{"formula": "In3GaP3Sb", "sg": "R3m", "case": "+3% uniaxial strain along [1-100]", "xc": "DFT-PBEsol", "energy relative to the unstrained cell [meV/atom]": 6.191, "uniaxial stress, positive in tension [GPa]": 2.572}
{"formula": "Al4C2SSe", "sg": "I-4", "xc": "DFT-PBEsol", "static permittivity": 11}
{"formula": "magnesium lutetium hafnium oxide (MgLu2HfO6)", "sg": "#146", "xc": "hybrid DFT (HSE06)", "remark": "doubtful", "hole mass (harmonic mean over directions) [m_e]": 1.246}
{"formula": "intermetallic SrRhSn", "sg": "#129", "xc": "DFT (LDA)", "remark": "doubtful: the result may owe much to the strain of another method's geometry", "density of states within about 0.2 eV of the Fermi level [states/eV per atom]": 0.853}
{"formula": "Sc3Bi2Se", "sg": "Immm", "xc": "r2SCAN+SOC", "volume [Å³ per atom]": 25}
{"formula": "NaLiClI", "sg": "Cc", "xc": "hybrid DFT (HSE06)", "calculated band gap [eV]": 5.0}
{"formula": "intermetallic PtCd2In", "sg": "#123", "xc": "DFT-PBEsol", "elastic constant C13 [GPa]": 89.12, "elastic constant C33 [GPa]": 141.3, "elastic constant C44 [GPa]": 19.13, "Drude plasma energy (mean over directions) [eV]": 7.664, "Drude plasma energy (in the basal plane) [eV]": 7.771, "Drude plasma energy (along c) [eV]": 7.446}
{"formula": "CsRbSe", "sg": "P4/nmm", "xc": "PET-OMAD-S (machine-learned potential)", "volume [Å³ per atom]": 41}
{"formula": "VInAsF6", "sg": "P3", "xc": "optB88-vdW+U", "calculated band gap [eV]": 2.6}
{"formula": "magnesium zinc oxide (MgZn3O4)", "sg": "#166", "case": "external pressure of 2 GPa", "xc": "N12-SX", "calculated band gap [eV]": 3.4, "lab value": "Mg0.25Zn0.75O (alloy, wurtzite, P63mc): band gap 3.8 eV (film, 300 K, optical absorption)"}
{"formula": "MoCs2OCl5", "sg": "#107", "xc": "PBEsol+U", "net moment [μB per atom]": 0.1}
{"formula": "intermetallic Ir7Cu", "sg": "#225", "case": "using the Pt7Cu cell parameters", "xc": "DFT-PBEsol", "calculated band gap [eV]": 0.0}